First-principles data

CuMg2AlTe4 in I-42m; PBEsol+U; volume: 30.1 Å³ per atom
K2TlVSe4 in I-42m, +2% uniaxial strain along [001]; PBEsol; volume: 29.6 Å³ per atom
Nb2GaAl3 in R-3m, at 3 GPa; HSE06; volume: 15.2 Å³ per atom
BaMgSi3 in No. 119; PET-OMAD-S (machine-learned potential) (remark: doubtful: it relaxed to a cell whose proportions differ from the given one's by over 8%); volume: 21.6 Å³ per atom
ZrReSe3Te in No. 156, P = 4 GPa; rVV10; volume: 23.0 Å³ per atom
SrBaNI in P-3m1; vdW-DF-cx; volume: 28.4 Å³ per atom
Ba2Ca2Au4As3P in Cm, at 1 GPa; PBEsol; volume: 23.2 Å³ per atom
Na2TiTeO6 in No. 146; r²SCAN+D3(BJ)-ATM; volume: 12.2 Å³ per atom
CaCuP in No. 194; r²SCAN-L; volume: 18.3 Å³ per atom
Al3As2Sb in No. 156; PBEsol; volume: 24.9 Å³ per atom
Cs2PdBr4 (cesium tetrabromopalladate(II)) in No. 139; AM05; volume: 44.1 Å³ per atom
Ti2Ir in No. 139; MACE-MPA-0 (machine-learned potential); volume: 15.3 Å³ per atom
InGa3Al4Sb8 in R3m; r2SCAN; volume: 29.9 Å³ per atom
AlCoRuNi in Pmmm; r2SCAN (remark: doubtful); volume: 12.3 Å³ per atom
Ca2Co2CSi in No. 12; HISS; volume: 16.6 Å³ per atom
MgSF in No. 12; vdW-DF-cx; volume: 17.2 Å³ per atom
FrPtH2 in Cmcm; PBEsol; volume: 22.5 Å³ per atom
BaCuSnGe2 in No. 107; HSE06; volume: 23.4 Å³ per atom
ordered Sn0.5Si0.5O2 in No. 88; rigid-ion Morse (force field); volume: 10.1 Å³ per atom
Ba2V2Se2OF2 in I4/mmm, -0.75% uniaxial strain along [100]; r2SCAN (remark: not the ground state); volume: 19.3 Å³ per atom
CsCdAs in No. 129; PET-MAD-S 1.6 (machine-learned potential); volume: 31.9 Å³ per atom
Sc2Si2Se7 in C2/m; AM05; volume: 25.7 Å³ per atom
SrMg6In2 in No. 123; r2SCAN; volume: 25.8 Å³ per atom
TaSe2 (tantalum diselenide) in No. 166, uniaxially strained by -0.75% along [11-20]; rVV10; volume: 23.1 Å³ per atom; vs observed: unstrained TaSe2 (P63/mmc): volume 21.58 Å³/atom (diffraction)
CaRhNiSi2 in No. 119, uniaxially strained by +1.2% along [110]; SevenNet-l3i5 (machine-learned potential); volume: 16.3 Å³ per atom
BaPtZn in P63/mmc; r²SCAN-L; volume: 26.3 Å³ per atom
CdSiPBi in No. 24; MACE-MPA-0 (machine-learned potential) (remark: doubtful: it relaxed to a cell whose proportions differ from the given one's by over 8%); volume: 27.3 Å³ per atom
Mg2YSbO6 in No. 148; r²SCAN+D3(BJ); volume: 12.4 Å³ per atom
Ca2PdPtGa4Sn2 in No. 38; mBEEF; volume: 21.1 Å³ per atom
SnGeO4 in I-4m2; PBEsol; volume: 12.2 Å³ per atom
ordered AgGa0.5Al0.5Se2 in No. 121; PBE0+SOC; volume: 24.9 Å³ per atom
Ru2Si3 (ruthenium sesquisilicide) in No. 194; PET-OMat-S (machine-learned potential); volume: 15.0 Å³ per atom; vs observed: Ru2Si3 (P-4c2): volume 13.47 Å³/atom (diffraction)